Computed values

* Hg₂PoTe (space group No. 123), +3% uniaxial strain along [110]: GGA-PBEsol (remark: without LO-TO splitting) highest zone-center phonon frequency 116 cm-1
* Hf₄O₄S₃Te (space group No. 107): rev-vdW-DF2 volume 16.5 Å³/atom
* F₂O₂Te (space group No. 123): r²SCAN+D3(BJ) lattice constant a 3.727 Å, density 3.710 g/cm³, mean distance to the nearest neighbour 1.851 Å
* Al₇Co₂Nb₂Ta (space group No. 8): rMS-RPBEl calculated band gap 0.00 eV
* Co₅Ga₆V (space group No. 71), +1% biaxial strain in the (010) plane: GGA-PBEsol longest distance from V to its first shell of neighbours 2.885 Å, strain normal to the (010) plane -1.358 %
* C₁₀H₄N₂S₂ (space group No. 2), at 2 GPa: rVV10 volume 11.1 Å³/atom; vs experiment: C10H4N2S2 (P-1) at ambient pressure: volume 12.78 Å³/atom (173 K, diffraction)
* Pb₃SSeTe (space group No. 12), -1.2% biaxial strain in the (100) plane: HSE06 hybrid DFT mean electron effective mass 0.15 m_e
* Ba2CaB6O12 (space group R-3): mBEEF mean electron effective mass 0.59 m_e
* CrPTi (space group No. 189), +0.8% biaxial strain in the (0001) plane: LAK density of states within about 0.2 eV of the Fermi level 0.494 states/eV per atom
* Cr₂MnO₈ (space group No. 147), spins up-up-down: rev-vdW-DF2 net magnetic moment 0.09 μB/atom
* Hf2N (space group P42/mnm): r²SCAN-L volume 15.3 Å³/atom
* Br₂GaI (space group No. 194): GGA-PBEsol (remark: doubtful: it relaxed to a cell whose proportions differ from the given one's by over 8%) mean electron effective mass 0.49 m_e
* Ag₂MgSe₄Zr (space group No. 82), +3.6% biaxial strain in the (001) plane, other dimensions held: AM05 mean electron effective mass 0.68 m_e
* HgV (space group No. 221): SCAN+rVV10 (remark: not the ground state) density of states within about 0.2 eV of the Fermi level 1.444 states/eV per atom, mean Fermi velocity 2.987 10⁵ m/s, spin polarisation near the Fermi level 67.89 %, largest spin moment on one atom 2.316 μB, energy relative to the P21/m structure 49.16 meV/atom
* Fe₄GaGe₃ (space group No. 146): GGA-PBEsol lattice constant a 6.487 Å, lattice constant c 8.068 Å, density 8.658 g/cm³, mean distance to the nearest neighbour 2.348 Å
* FeIrNb₄Ta₂ (space group No. 6): r2SCAN meta-GGA volume 16.6 Å³/atom
* ordered Ba₀.₅Sr₀.₅ZrO₃ (space group No. 25): rigid-ion Morse (force field) (remark: doubtful) lowest optical phonon at the zone centre (negative if imaginary) 75.82 cm⁻¹
* AgSnZr (space group No. 189), on the lattice of ZrAgAl: r2SCAN meta-GGA density of states within about 0.2 eV of the Fermi level 0.697 states/eV per atom, shear modulus (Hill average) 38.33 GPa, Young's modulus (Hill average) 107.5 GPa, elastic constant C11 236.0 GPa, elastic constant C12 181.9 GPa, elastic constant C13 161.6 GPa
* CdI2-type silicon(IV) sulfide: r²SCAN+D3(BJ) formation energy -0.72 eV/atom; vs experiment: SiS2 (Ibam): formation enthalpy -250 kJ/mol, or -0.88 eV/atom (298 K, thermochemical tables)
* Ir₃Te₄ (space group No. 166), +1.6% biaxial strain in the (11-20) plane: v2-sregTM density of states within about 0.2 eV of the Fermi level 0.915 states/eV per atom
* ScInN2 (space group P3m1), -1.2% uniaxial strain along [0001]: r2SCAN meta-GGA lattice constant a 3.608 Å, lattice constant c 15.75 Å, density 5.269 g/cm³, mean distance to the nearest neighbour 2.122 Å, shortest distance from N to its first shell of neighbours 2.077 Å, longest distance from N to its first shell of neighbours 2.228 Å
* ordered In₀.₁₂₅Ga₀.₃₇₅Al₀.₅Se (space group No. 156): r²SCAN+D4 (remark: doubtful: it includes the strain energy of another functional's geometry) formation energy -0.75 eV/atom
* AlCu₄La₅ (space group No. 123): HSE06 hybrid DFT calculated band gap 0.00 eV
* Hf₂W (space group No. 12): GGA-PBEsol (remark: without LO-TO splitting) highest zone-center phonon frequency 173 cm-1
* AlCoGaY (space group No. 36): GGA-PBEsol formation energy -0.57 eV/atom
* AlBGaP₃ (space group No. 8), on the lattice of GaAlBAs3: HSE06 hybrid DFT transverse speed of sound in a polycrystal 4.649 km/s, elastic Debye temperature 563.1 K
* Ti3NbRu3Co (space group Amm2): MACE-MPA-0 (machine-learned potential) volume 14.6 Å³/atom
* CCuNb₂S₂ (space group No. 156): r2SCAN meta-GGA lattice constant a 3.361 Å, lattice constant c 9.004 Å, density 6.134 g/cm³, mean distance to the nearest neighbour 2.229 Å
* AgF₆Pt (space group No. 148), at 4 GPa: r2SCAN meta-GGA volume 12.6 Å³/atom
* C₂N₄Si (space group No. 224), +1.2% biaxial strain in the (111) plane: TASK onset of strong absorption (10 per μm) 5.666 eV, reflectance at 589 nm 5.274 %, refractive index at 589 nm 1.596, extinction coefficient at 589 nm 0.000, refractive index at 193 nm 1.941, extinction coefficient at 193 nm 1.481
* In₃Ni₂ (space group No. 164): r2SCAN meta-GGA volume 17.6 Å³/atom; vs experiment: volume 17.65 Å³/atom (diffraction)
* BiClH₂I₃Sc (space group No. 156), on the lattice of YScH2ClI3: HSE06+D3 mean distance to the nearest neighbour 2.600 Å, mean distance from the Bi site to its 3 nearest neighbours 2.207 Å